DFT results

crystal & symmetry & case & expt. & functional & volume [Å³/atom] \\
\hline
Ba$_{4}$SnP & P4/mmm, #123 & - & - & PBEsol & 40.9 \\
Pd$_{2}$Mg$_{3}$ & P-3m1, #164 & - & - & r²SCAN & 18.7 \\
Ca$_{2}$ZnO$_{3}$ & Pnma, #62 & - & - & PBEsol & 12.3 \\
K$_{3}$TeF & Pm-3m, #221 & - & - & LDA & 26.5 \\
zinc blende cadmium(II) telluride & F-43m, #216 & - & volume = 34.01 Å³/atom (diffraction) & r²SCAN & 35.2 \\
ScFeO3 & R-3c & - & - & r²SCAN & 10.7 \\
LiBeAs & P6$_{3}$mc, #186 & - & LiBeAs (P4/nmm): volume = 14.57 Å³/atom (diffraction) & PET-MAD-S 1.6 (machine-learned potential) & 13.4 \\
Zr$_{3}$N$_{2}$ & R-3m, #166 & - & - & HISS & 14.3 \\
NbW$_{2}$S$_{4}$Te$_{2}$ & Cm, #8 & P = 1.5 GPa & - & r2SCAN+D3(BJ) & 20.2 \\
boron antimonide & P4$_{2}$/mnm, #136 & - & - & r²SCAN & 19.1 \\
FrIBrCl & R3m, #160 & - & - & PET-MAD-S 1.6 (machine-learned potential) & 37.7 \\
InAl$_{4}$Sb$_{2}$P$_{3}$ & Cm, #8 & - & - & HSE06 & 24.6 \\